Computed values

According to DFT-PBEsol, MgAl₃B₈ (space group Pmmm) (+2.4% biaxial strain in the (001) plane) has a longest B bond length in the first coordination shell of 1.802 angstrom and a strain perpendicular to the (001) plane of -0.293 %.
At the DFT-PBE level, Mn₃Ir (space group P6₃/mmc) shows a mean atomic volume of 11.7 Å^3/atom.
According to DFT-PBE, hexagonal WC (+0.5% biaxial strain in the (0001) plane) has a minimum optical phonon frequency ω_min at the Γ point (imaginary modes negative) of 558.8 1/cm.
At the PET-OMAD-S (machine-learned potential) level, In3Ga5Sb8 (space group Pm) shows a minimum optical phonon frequency ω_min at the Γ point (imaginary modes negative) of 27.45 1/cm.
When WMoS2Se2 (alloy, P63/mmc) is measured, the optical gap is 1.74 eV (nanostructure, UV-Vis absorbance). At the GFN1-xTB (tight binding) level, WMoS₂Se₂ (space group Cm) (remark: doubtful: it relaxed to a cell whose proportions differ from the given one's by over 8%) shows a calculated band-gap energy of 1.30 eV.
According to DFT-PBEsol, LuKTe₂ (space group I4/mcm) has an electron effective mass of 0.98 m0.
According to DFT-PBEsol, Mg₂Zn₂OF₆ (space group Pmmn) has a mass density of 4.390 g cm⁻³, a ⟨d_NN⟩ of 1.976 angstrom, an a-axis lattice constant of 6.623 angstrom, a b-axis lattice constant of 7.094 angstrom, a c-axis lattice parameter of 4.981 angstrom and an average nearest-neighbor distance at the 7-coordinate Zn site of 2.168 angstrom.
According to HSE06@PBE, Zn₆S₅Te (space group P3m1) has a calculated minimum direct band gap of 1.027 eV.
According to DFT (LDA), SiGeN₂O (space group P2₁) (+2% biaxial strain in the (100) plane) (remark: doubtful) has a harmonic mean of the directional hole effective masses of 5.121 m0.
At the GFN1-xTB (tight binding) level, InGaAl₂P₄ (space group Pm) shows a mean atomic volume of 22.7 Å^3/atom.
According to rigid-ion Morse (force field), BaCaZr2O6 (space group Fm-3m) has a polycrystalline longitudinal sound velocity of 7.793 km/s, a speed of sound (shear waves, polycrystal) of 4.410 km/s and a Debye temperature from elastic constants of 599.9 K.
At the DFT-r2SCAN level, BaPbSn2O6 (space group P4/mmm) (-1.6% uniaxial strain along [110]) shows a mean atomic volume of 13.8 Å^3/atom.
At the LAK level, LaYH₆O₆ (space group P-6) shows a harmonic mean of the directional hole effective masses of 1.113 m0.
According to DFT-HSE06, Sc₂Ge₂Te₅ (space group P-3m1) has a calculated band-gap energy of 1.11 eV.
At the DFT-PBE level, NbPtSe₂Te₂ (space group P2/m) (remark: doubtful: it includes the strain energy of another functional's geometry) shows an E_form of -0.31 eV per atom.
According to DFT-PBEsol, ZnCdBi₄Se₈ (space group C2) has a mean atomic volume of 27.8 Å^3/atom.
At the DFT (LDA) level, LiBS₂ (space group P3m1) shows a harmonic mean of the directional hole effective masses of 0.874 m0, a Voigt–Reuss–Hill shear modulus of 22.24 GPa, a Hill-averaged Young's modulus of 60.19 GPa, an elastic stiffness constant C11 of 122.7 GPa and an elastic stiffness constant C12 of 70.05 GPa.
As measured, MgSiO3 (I) has a formation enthalpy of -1548.9 kJ/mol (298.15 K, HF solution calorimetry). According to DFT-PBE, MgSiO₃ (space group R3c) (remark: doubtful: it includes the strain energy of another functional's geometry) has an E_form of -2.57 eV per atom.
According to DFT-PBE, a nanosheet of GaSe has a harmonic mean of the directional hole effective masses of 3.162 m0.
At the vdW-DF2 level, PdCd3 (space group Pm-3m) (-1.5% uniaxial strain along [001]) shows an electronic density of states near the Fermi level (within about 0.2 eV) of 0.330 states/eV per atom, a Fermi-surface average of v_F of 11.59 10⁵ m/s, an E_strained − E_unstrained of 0.657 meV per atom and a uniaxial stress (tension positive) of -0.548 GPa.
According to MACE-MPA-0 (machine-learned potential), CuAl₃ (space group C2/m) (+2.4% uniaxial strain along [100], other dimensions held) (remark: without LO-TO splitting) has an ω_max(Γ) of 290 1/cm.
Experiment gives Ru (P63/mmc) at ambient pressure a melting point of 2607 K (CRC Handbook value). At the DFT-PBEsol level, hexagonal close-packed Ru (at 8 GPa) shows an electronic density of states near the Fermi level (within about 0.2 eV) of 0.740 states/eV per atom, a Fermi-surface average of v_F of 7.204 10⁵ m/s and a melting temperature T_m of 2968 K.
According to DFT-PBE, KLaZr₂O₆ (space group Pmm2) (remark: doubtful) has a harmonic mean of the directional hole effective masses of 2.101 m0.
According to DFT-PBEsol, Mg₆ZnS₇ (space group R-3m) (remark: doubtful) has a harmonic mean of the directional hole effective masses of 0.893 m0.
At the PET-OMat-S (machine-learned potential) level, Fe₃PtNi₃ (space group R3m) (-1.2% biaxial strain in the (0001) plane) shows an E_strained − E_unstrained of 0.607 meV per atom and a direction-averaged in-plane stress σ_ip (positive for tension) of -1.608 GPa.
When BN (hexagonal (layered), P63/mmc) is measured, the smallest direct gap is 6.42 eV (film, 300 K, photocurrent excitation spectroscopy). According to GW (G₀W₀@PBE), BN (space group P-6m2) (+2% biaxial strain in the (0001) plane) has a calculated minimum direct band gap of 5.683 eV.
At the PBE+D3(BJ) level, HfZrS₄ (space group P2/m) (-2% biaxial strain in the (100) plane) (remark: doubtful) shows a static dielectric constant of 36.1.
At the DFT-PBE level, TiNbCSi (space group R3m) (at 6 GPa) shows an electronic density of states near the Fermi level (within about 0.2 eV) of 0.584 states/eV per atom and a Fermi-surface average of v_F of 4.243 10⁵ m/s.
At the DFT-PBE level, Ba₂ZrTiO₆ (space group P4mm) (-3.6% biaxial strain in the (001) plane) shows a strain perpendicular to the (001) plane of 8.543 %.
At the mBJ level, Mg2SnGeN4 (space group Pc) (+2% biaxial strain in the (001) plane, other dimensions held) shows a calculated band-gap energy of 2.94 eV.
At the MACE-MPA-0+D3(BJ) (machine-learned potential) level, SnSiO₄ (space group P2₁) (remark: without LO-TO splitting) shows an ω_max(Γ) of 1041 1/cm.
At the optB88-vdW level, Sc₃AlN₄ (space group Pmmm) (remark: doubtful: it includes the strain energy of another functional's geometry) shows an E_form of -2.18 eV per atom.